| Crystal | Space group | System | Theory | Result | lab value |
|---|---|---|---|---|---|
| ZrSnN2Cl2 | - | 2D sheet | PET-OMat-S (machine-learned potential) | ΔEf -1.08 eV/atom | - |
| BiSbTe3 | P2/m | - | PET-MAD-S 1.6+D3(BJ) (machine-learned potential) | average volume per atom 34.0 Å³/atom | - |
| Cs5AgS3 | P-62m | - | GGA-PBEsol | hole effective mass (harmonic mean over directions) 2.249 m0 | - |
| anti-Ruddlesden-Popper Ca4P2O | - | (100) surface plane, t_film = 11.1 Å | HSE | ionization energy 3.18 eV | - |
| CuAgBr2 | P-4m2 | neutral Ag vacancy, 32-atom cell, from the pure elements | r²SCAN | defect formation enthalpy ΔHf -0.17 eV | - |
| cubic Laves phase ZrFe2 | - | point defect v_Fe^0, calculated in a cell of 24 atoms | GGA-PBE | mean outward NN displacement Δr around the defect -0.012 Å; maximum change in position of a host atom 0.022 Å | - |
| GeSi5N8 | Pm | point defect v_Si^0 (site 1 of 5), pure-element reservoirs, 28-atom supercell | PET-OMat-S+D3(BJ) (machine-learned potential) | defect formation enthalpy ΔHf 11.50 eV | - |
| gamma-CuBr | F-43m | - | GGA-PBEsol | average volume per atom 22.1 Å³/atom | volume 23.09 Å³/atom (diffraction) |
| Sn2InSbSe5 | Cm | - | revPBE | near-Fermi-level density of states (DOS, window half-width ≈ 0.4 eV) 0.244 states/eV per atom | - |
| Ti3Cu2Al | Pmmn | (010) surface, 12.5 Å film | DFT-LDA | near-Fermi-level density of states (DOS, window half-width ≈ 0.2 eV) 0.873 states/eV per atom | - |
| TaNb2N3 | P-62m | (10-10) surface, 13.4 Å film | GGA-PBE | mean nearest-neighbor separation 2.147 Å; film thickness measured between the outermost atomic centers 11.92 Å; separation of the closest pair of atoms 2.009 Å | - |
| Ag2ClBr | R-3m | (11-20) surface, 7.9 Å film | GGA-PBEsol | ionization energy 5.64 eV | - |
| W3MoS4Se4 | Pm | point defect v_Se^0 (site 1 of 4), calculated in a cell of 24 atoms | GFN1-xTB (tight binding) | calculated largest Eg near the Fermi energy 0.433 eV; calculated HOMO-LUMO gap 0.433 eV | - |
| diamond cubic silicon | Fd-3m | - | DFT-LDA | K0 97 GPa | bulk modulus 98.8 GPa (diamond) |
| K3NaIn4Te8 | P422 | - | r²SCAN | average volume per atom 34.4 Å³/atom | - |
| GeSiCSn | R3m | - | GGA-PBEsol | average volume per atom 18.4 Å³/atom | - |